DFT results

ZrFe₄Si₂ [Pnnm, no. 58]
functional: r2SCAN meta-GGA
maximum local magnetic moment: 2.58 μB
μ_0M: 1.15 T
absolute value of the spin polarization at E_F: 4 %
energy gain of the FM state over the most stable alternative spin configuration: 4 meV per magnetic atom

FeAlSi [P4mm]
functional: r2SCAN meta-GGA
maximum local magnetic moment: 0.83 μB
μ_0M: 0.00 T
absolute value of the spin polarization at E_F: 0.00 %
energy gain of the FM state over the most stable alternative spin configuration: -7 meV per magnetic atom

Ni₂InAlO₅ [C2/m, no. 12]
functional: r2SCAN+U
maximum local magnetic moment: 1.68 μB
μ_0M: 0.00 T
energy gain of the FM state over the most stable alternative spin configuration: -68 meV per magnetic atom

ScRu3Au [P-3m1]
functional: r2SCAN meta-GGA
remark: the magnetic order is undecided
maximum local magnetic moment: 0.43 μB
μ_0M: 0.00 T
absolute value of the spin polarization at E_F: 0.00 %
energy gain of the FM state over the most stable alternative spin configuration: -3 meV per magnetic atom

Co₂PdAuGe₂ [Amm2, no. 38]
functional: r2SCAN meta-GGA
maximum local magnetic moment: 1.63 μB
μ_0M: 0.00 T
absolute value of the spin polarization at E_F: 0.00 %
energy gain of the FM state over the most stable alternative spin configuration: -45 meV per magnetic atom

Ni₂Pd₂PtAg [P4/mmm, no. 123]
functional: r2SCAN meta-GGA
remark: the magnetic order is undecided
maximum local magnetic moment: 1.01 μB
μ_0M: 0.38 T
absolute value of the spin polarization at E_F: 63 %
energy gain of the FM state over the most stable alternative spin configuration: 1 meV per magnetic atom

Nb₂CoC₂ [I4/mmm, no. 139]
functional: r2SCAN meta-GGA
remark: the magnetic order is undecided
maximum local magnetic moment: 1.23 μB
μ_0M: 0.00 T
absolute value of the spin polarization at E_F: 0.00 %
energy gain of the FM state over the most stable alternative spin configuration: -2.5 meV per magnetic atom

VCu₃P₂ [P4/nmm, no. 129]
functional: r2SCAN+rVV10
maximum local magnetic moment: 0.64 μB
μ_0M: 0.00 T
absolute value of the spin polarization at E_F: 0.00 %
energy gain of the FM state over the most stable alternative spin configuration: -9 meV per magnetic atom

YNiBO₄ [Pnma, no. 62]
functional: r2SCAN+U
maximum local magnetic moment: 1.68 μB
μ_0M: 0.00 T
energy gain of the FM state over the most stable alternative spin configuration: -7 meV per magnetic atom

PrEuTiO₄ [Pccn, no. 56]
functional: r2SCAN+U
remark: 4f moments left out; the magnetic order is undecided
maximum local magnetic moment: 6.62 μB
μ_0M: 0.00 T
energy gain of the FM state over the most stable alternative spin configuration: -1 meV per magnetic atom

FeNiB [Pnma, no. 62]
functional: r2SCAN meta-GGA
maximum local magnetic moment: 2.64 μB
μ_0M: 1.20 T
absolute value of the spin polarization at E_F: 45 %
energy gain of the FM state over the most stable alternative spin configuration: 120.9 meV per magnetic atom

Hf4VC3As2 [P-3m1]
functional: GGA-PBEsol
remark: the magnetic order is undecided
maximum local magnetic moment: 0.27 μB
μ_0M: 0.00 T
absolute value of the spin polarization at E_F: 0.00 %
energy gain of the FM state over the most stable alternative spin configuration: -1 meV per magnetic atom

CaNb₆Ga [Cmcm, no. 63]
functional: r2SCAN meta-GGA
remark: the magnetic order is undecided
maximum local magnetic moment: 0.05 μB
μ_0M: 0.01 T
absolute value of the spin polarization at E_F: 1 %

Co₂Pd₆B [Fm-3m, no. 225]
functional: r2SCAN meta-GGA
maximum local magnetic moment: 2.48 μB
μ_0M: 0.00 T
absolute value of the spin polarization at E_F: 0.00 %
energy gain of the FM state over the most stable alternative spin configuration: -78 meV per magnetic atom

AgMnSbO₄F₂ [P-1, no. 2]
functional: r2SCAN+U+rVV10
remark: the magnetic order is undecided
maximum local magnetic moment: 2.57 μB
μ_0M: 0.09 T
absolute value of the spin polarization at E_F: 40 %
energy gain of the FM state over the most stable alternative spin configuration: -5 meV per magnetic atom

Hf₆Nb₂Mn₁₁ [P-6m2, no. 187]
functional: r2SCAN meta-GGA
maximum local magnetic moment: 3.13 μB
μ_0M: 0.00 T
absolute value of the spin polarization at E_F: 0.00 %

KV4S8 [P-6m2]
functional: r2SCAN meta-GGA
remark: the magnetic order is undecided
maximum local magnetic moment: 0.93 μB
μ_0M: 0.00 T

SrCoSc2S6 [Cm]
functional: r2SCAN meta-GGA
remark: the magnetic order is undecided
maximum local magnetic moment: 1.15 μB
μ_0M: 0.03 T
absolute value of the spin polarization at E_F: 100 %
energy gain of the FM state over the most stable alternative spin configuration: 0.0 meV per magnetic atom

Y11Ta5O28 [C2/m]
functional: r2SCAN meta-GGA
maximum local magnetic moment: 0.12 μB

VIrBe₂ [Fm-3m, no. 225]
functional: r2SCAN meta-GGA
maximum local magnetic moment: 1.66 μB
μ_0M: 0.00 T
absolute value of the spin polarization at E_F: 0.00 %
energy gain of the FM state over the most stable alternative spin configuration: -36.9 meV per magnetic atom

CaCo2N2 [P-3m1]
functional: r2SCAN meta-GGA
maximum local magnetic moment: 1.70 μB
μ_0M: 0.00 T
absolute value of the spin polarization at E_F: 0.00 %
energy gain of the FM state over the most stable alternative spin configuration: -157 meV per magnetic atom

Rb3Cu2Br3Cl6 [R-3c]
functional: r2SCAN meta-GGA
maximum local magnetic moment: 0.75 μB
μ_0M: 0.00 T
energy gain of the FM state over the most stable alternative spin configuration: -34 meV per magnetic atom

Cu₂O(SO₄) [Fddd, no. 70]
functional: r2SCAN+U
maximum local magnetic moment: 0.69 μB
energy gain of the FM state over the most stable alternative spin configuration: -10 meV per magnetic atom
observed: Cu2O(SO4) (monoclinic dolerophanite, C2/m): ordered moment = 0.86 μB (for Cu, 1.5 K, neutron powder diffraction)

MnCrBO4 [Pnma]
functional: r2SCAN+U
remark: the magnetic order is undecided
maximum local magnetic moment: 4.17 μB
μ_0M: 0.00 T
energy gain of the FM state over the most stable alternative spin configuration: -45.9 meV per magnetic atom

Cs40Na10CrAg9Bi20 [P-1]
functional: r2SCAN meta-GGA
remark: the magnetic order is undecided
maximum local magnetic moment: 4.16 μB
μ_0M: 0.02 T
energy gain of the FM state over the most stable alternative spin configuration: 0.0 meV per magnetic atom

CrTe [P4/nmm]
functional: r2SCAN+rVV10
remark: the magnetic order is undecided
maximum local magnetic moment: 3.76 μB
μ_0M: 0.81 T
absolute value of the spin polarization at E_F: 100 %
energy gain of the FM state over the most stable alternative spin configuration: 3 meV per magnetic atom
observed: CrTe (NiAs type, P63/mmc): ordered moment = 2.45 μB (for Cr); CrTe (P63/mmc): saturation magnetisation = 0.302 T (298 K)

CrRu₆Ga₅ [Immm, no. 71]
functional: r2SCAN meta-GGA
maximum local magnetic moment: 2.54 μB
μ_0M: 0.06 T
absolute value of the spin polarization at E_F: 39 %
energy gain of the FM state over the most stable alternative spin configuration: 19.5 meV per magnetic atom

SrSc₂O₂ [R-3m, no. 166]
functional: r2SCAN meta-GGA
maximum local magnetic moment: 0.30 μB
μ_0M: 0.00 T
absolute value of the spin polarization at E_F: 0.00 %
energy gain of the FM state over the most stable alternative spin configuration: -7 meV per magnetic atom

YThMn4Ge4 [P4/mmm]
functional: r2SCAN meta-GGA
maximum local magnetic moment: 3.55 μB
μ_0M: 0.00 T
absolute value of the spin polarization at E_F: 0.00 %
energy gain of the FM state over the most stable alternative spin configuration: -95 meV per magnetic atom

LaMnAlO4 [P1]
functional: r2SCAN+U
remark: the magnetic order is undecided
maximum local magnetic moment: 4.21 μB
μ_0M: 0.08 T
energy gain of the FM state over the most stable alternative spin configuration: -72 meV per magnetic atom

GaReI₆ [P-1, no. 2]
functional: r2SCAN+rVV10
maximum local magnetic moment: 0.67 μB
μ_0M: 0.00 T
energy gain of the FM state over the most stable alternative spin configuration: -10 meV per magnetic atom

Cu₃GeO₅ [P6₃/mmc, no. 194]
functional: r2SCAN meta-GGA
maximum local magnetic moment: 0.62 μB
μ_0M: 0.33 T
absolute value of the spin polarization at E_F: 100 %
energy gain of the FM state over the most stable alternative spin configuration: 13 meV per magnetic atom